Experiment gives Cr (Fm-3m) a volume of 12.46 Å³/atom (diffraction). When Cr in Fm-3m is calculated with DFT-r2SCAN, the cell volume per atom is 11.5 A^3/atom.
When trigonal NbSn3S2Se6 in No. 156 is calculated with rev-vdW-DF2, the cell volume per atom is 24.4 A^3/atom.
We ran PET-OMat-S (machine-learned potential) on orthorhombic intermetallic Co2Pd2Pt3 in No. 44 and found that its cell volume per atom is 14.4 A^3/atom.
When rhombohedral RhFeNi2O6 (rhodium iron nickel oxide) in No. 146 (R3 chemical order, 75% hetero-pairs) is calculated with DFT-PBEsol (remark: doubtful), the cell volume per atom is 9.3 A^3/atom.